Pd$_6$LaCa [#123] was studied in r²SCAN, where its volume equals 17.9 Å³/atom. NbFeO$_4$ [#12] was studied in r2SCAN+U, where its elastic shear modulus equals 61 GPa and its modulus of elasticity in tension equals 165 GPa. TiWO$_{10}$P$_2$ [#31] was studied in r2SCAN+U, where its crystallographic density D$_x$ equals 3.88 g/cm3 and its energy relative to competing phases equals 1 meV/atom. Nb$_3$LaO$_9$ [#51] was studied in PBEsol, where its net magnetic moment μ equals 0.00 μB per atom. Ti2MoSi2 [P4/mbm] was studied in r²SCAN, where its volume equals 14.7 Å³/atom. Within r2SCAN+rVV10, SnTe [#62] (elements: metals) is found to have a formation energy of the most stable exchange antisite pair of 2.02 eV. As measured, In0.5Ga0.5N (alloy, wurtzite, P63mc) has a band gap of 1.75 eV (film, 295 K, optical absorption). InGaN2 [P-4m2] was studied in HSE06, where its calculated minimum direct energy gap equals 1.20 eV, its calculated E$_g$^SOC equals 1.20 eV, its crystallographic density D$_x$ equals 6.63 g/cm3 and its energy relative to competing phases equals 96 meV/atom. Within r²SCAN, Sc$_6$GeC$_2$Se$_3$ [#12] is found to have a volume of 17.9 Å³/atom. Within r²SCAN, Cu$_{18}$Mg$_4$LaBa [#187] is found to have a volume of 15.0 Å³/atom. Within r²SCAN, AlAgY$_2$O$_5$ [#187] is found to have an E$_f$ of -3.06 eV atom⁻¹. Within r2SCAN+U, FeO$_2$H [#2] is found to have a calculated band-gap energy of 2.33 eV. Within an optimally tuned hybrid (PBE-based, with a spin-orbit correction), OsAsP [#31] is found to have a calculated E$_g$,dir − E$_g$,fund (OT hybrid functional) of 0.31 eV. Within r²SCAN, Cs$_5$SbO$_5$ [#33] (spin-restricted) is found to have a calculated band-gap energy of 1.45 eV. Be$_4$HgTe$_5$ [#82] was studied in r²SCAN, where its net magnetic moment μ equals 0.00 μB per atom. Within r²SCAN, PtV2O6 [P-1] is found to have a volume of 11.7 Å³/atom. LiSr5GdMg5O12 [P-1] was studied in r²SCAN, where its elastic shear modulus equals 68 GPa and its modulus of elasticity in tension equals 169 GPa.